{"compound": "cubic BAs", "space_group": "#216", "experiment": "bulk modulus = 148 GPa (zinc blende)", "method": "PET-OMAD-S (machine-learned potential)", "compression modulus [GPa]": 134}
{"compound": "antifluorite K2Te", "method": "HSE06@PBE", "calculated energy gap [eV]": 2.86}
{"compound": "akimotoite (MgSiO3)", "space_group": "R-3", "system": "at 9 GPa", "method": "GGA-PBE", "effective mass of electrons [m₀]": 0.40}
{"compound": "ordered Si0.5Ge0.5", "space_group": "#164", "method": "GGA-PBEsol", "V/N [Å³/atom]": 21.3}
{"compound": "ZnTe (zinc telluride)", "space_group": "#216", "experiment": "shear modulus = 23 GPa (polycrystal, 298 K), Young's modulus = 61.3 GPa (bulk sample, nanoindentation), C11 = 72.2 GPa (cubic), C12 = 40.78 GPa (cubic, single crystal, 298 K, constant E), C44 = 31.15 GPa (cubic, single crystal, 298 K, constant E)", "method": "GGA-PBEsol", "Voigt–Reuss–Hill shear modulus [GPa]": 24.15, "VRH Young's modulus [GPa]": 62.74, "elastic constant C11 [GPa]": 72.93, "elastic constant C12 [GPa]": 41.61, "elastic constant C44 [GPa]": 32.29}
{"compound": "CdZn2S3 (cadmium zinc sulfide)", "space_group": "#119", "method": "PBE0@PBE", "calculated E_g (direct) [eV]": 3.479}
{"compound": "zircon-type LuVO4", "space_group": "I41/amd", "experiment": "optical gap = 3.76 eV (at an unstated temperature, by optical absorption, on a single crystal)", "method": "PBE0", "calculated E_g (direct) [eV]": 5.143}
{"compound": "intermetallic TiRu2Al", "space_group": "#123", "method": "r²SCAN", "electronic DOS in a window of about ±0.2 eV centered on the Fermi energy [states/eV per atom]": 0.577, "⟨v_F⟩ [10⁵ m/s]": 4.376}
{"compound": "cadmium thiogallate (CdGa2S4)", "system": "under an applied pressure of 1.5 GPa", "method": "PET-OMAD-S (machine-learned potential)", "compression modulus [GPa]": 46}
{"compound": "Al", "space_group": "#141", "experiment": "Al (Fm-3m): band gap = 0 eV (a metal, no gap)", "method": "LDA (VWN)", "calculated energy gap [eV]": 0.00}
{"compound": "zinc-blende BP", "experiment": "BP (F-43m): smallest direct gap = 4.25 eV (film, photo- and electroreflectance)", "method": "HSE", "calculated E_g (direct) [eV]": 4.358}
{"compound": "rock-salt TiC", "space_group": "Fm-3m", "system": "+1.6% biaxial strain in the (001) plane, other dimensions held", "method": "GGA-PBE", "electronic DOS in a window of about ±0.2 eV centered on the Fermi energy [states/eV per atom]": 0.150, "⟨v_F⟩ [10⁵ m/s]": 5.687}
{"compound": "cubic AlP", "system": "+2.4% uniaxial strain parallel to [001]", "method": "r2SCAN+D4", "V/N [Å³/atom]": 20.5}
{"compound": "intermetallic WRu2Al", "space_group": "#225", "method": "WC", "⟨v_F⟩ [10⁵ m/s]": 2.435}
{"compound": "L12 ScIn3", "method": "r²SCAN", "remark": "doubtful", "⟨v_F⟩ [10⁵ m/s]": 6.041}
{"compound": "B2AsSb", "space_group": "#115", "system": "under an applied pressure of 12 GPa", "method": "PET-OMat-S (machine-learned potential)", "orientation-averaged phonon thermal conductivity at 300 K [W/(m K)]": 326.1, "lattice contribution to the thermal conductivity normal to the c axis at 300 K [W/(m K)]": 365.5, "κ_ph ∥ c at 300 K [W/(m K)]": 247.3, "isotropic average of the lattice thermal conductivity tensor at 300 K in the absence of isotopic disorder [W/(m K)]": 397.0}
{"compound": "NiSi3P4", "space_group": "#121", "system": "+2% biaxial (001) strain at constant perpendicular cell length", "method": "r²SCAN", "calculated energy gap [eV]": 0.41}
{"compound": "intermetallic TaNb2", "space_group": "#139", "method": "GGA-PBEsol", "ρ × λ (directional average) [10⁻¹⁶ Ω m²]": 4.512, "ab-plane ρ × λ [10⁻¹⁶ Ω m²]": 4.237, "ρλ figure of merit for c-axis transport [10⁻¹⁶ Ω m²]": 5.187, "Poisson's ratio (Voigt–Reuss–Hill average)": 0.386, "polycrystalline longitudinal sound velocity [km/s]": 4.686, "polycrystalline transverse sound velocity [km/s]": 2.023}
{"compound": "C15 ZrV2", "space_group": "#227", "experiment": "Debye temperature = 219 K (Laves phase, calorimetric)", "method": "GGA-PBEsol", "Poisson's ratio (Voigt–Reuss–Hill average)": 0.456, "polycrystalline longitudinal sound velocity [km/s]": 5.033, "polycrystalline transverse sound velocity [km/s]": 1.439, "θ_D from the mean sound velocity [K]": 194.2}
{"compound": "anti-La2O3-type Mg3Sb2", "experiment": "formation enthalpy = -240 kJ/mol (298 K, thermochemical tables)", "method": "r²SCAN", "E_form [eV per atom]": -0.48}
{"compound": "ZrSiC2", "space_group": "#186", "method": "MS2", "remark": "doubtful: it includes the strain energy of another functional's geometry", "E_form [eV per atom]": 0.06}
{"compound": "TaSi (tantalum silicide)", "space_group": "#221", "method": "GGA-PBEsol", "E_form [eV per atom]": -0.15}
{"compound": "MoSi2-type OsAl2", "system": "(110) in-plane biaxial strain of -1%", "method": "GGA-PBEsol", "V/N [Å³/atom]": 13.6}
{"compound": "LiZnP (lithium zinc phosphide)", "space_group": "#216", "method": "PET-OMAD-S (machine-learned potential)", "Voigt–Reuss–Hill shear modulus [GPa]": 54.07, "VRH Young's modulus [GPa]": 128.3, "elastic constant C11 [GPa]": 130.5, "elastic constant C12 [GPa]": 36.93, "elastic constant C44 [GPa]": 59.55, "Poisson's ratio (Voigt–Reuss–Hill average)": 0.186}
{"compound": "wurtzite GaN", "space_group": "#186", "system": "+1.5% biaxial (0001) strain at constant perpendicular cell length", "experiment": "unstrained GaN (P63mc): band gap = 3.34 eV", "method": "HSE06@PBE", "calculated E_g (direct) [eV]": 2.953}
{"compound": "β-quartz BeF2", "method": "HSE06@PBE", "calculated E_g (direct) [eV]": 10.47}
{"compound": "LiI (lithium iodide)", "space_group": "#225", "system": "(001) in-plane biaxial strain of +0.75%", "method": "GGA-PBEsol", "energy relative to the unstrained structure [meV per atom]": 0.349, "mean in-plane stress (negative in compression) [GPa]": 0.341}
{"compound": "zinc-blende InP", "space_group": "#216", "system": "+2.4% uniaxial strain parallel to [111]", "experiment": "unstrained InP (F-43m): hole mass = 0.6 m_e (300 K), shear modulus = 33 GPa, Young's modulus = 89 GPa", "method": "GGA-PBEsol", "direction-averaged hole mass m_h (harmonic mean) [m₀]": 0.094, "Voigt–Reuss–Hill shear modulus [GPa]": 31.92, "VRH Young's modulus [GPa]": 81.80, "energy relative to the unstrained structure [meV per atom]": 4.807, "uniaxial stress (+ tensile, − compressive) [GPa]": 2.538}
{"compound": "hexagonal close-packed Zn", "method": "GGA-PBE", "electronic DOS in a window of about ±0.2 eV centered on the Fermi energy [states/eV per atom]": 0.203, "⟨v_F⟩ [10⁵ m/s]": 13.63}
{"compound": "Al2BP3", "space_group": "#119", "method": "GGA-PBEsol", "calculated E_g (direct) [eV]": 0.893}
{"compound": "intermetallic Al2TaRu3", "space_group": "#123", "method": "PET-OMat-S (machine-learned potential)", "V/N [Å³/atom]": 14.5}
{"compound": "orthorhombic FeS2", "experiment": "formation enthalpy = -169.4 kJ/mol (marcasite, 298 K)", "method": "rSCAN", "remark": "doubtful: it includes the strain energy of another functional's geometry", "E_form [eV per atom]": -0.52}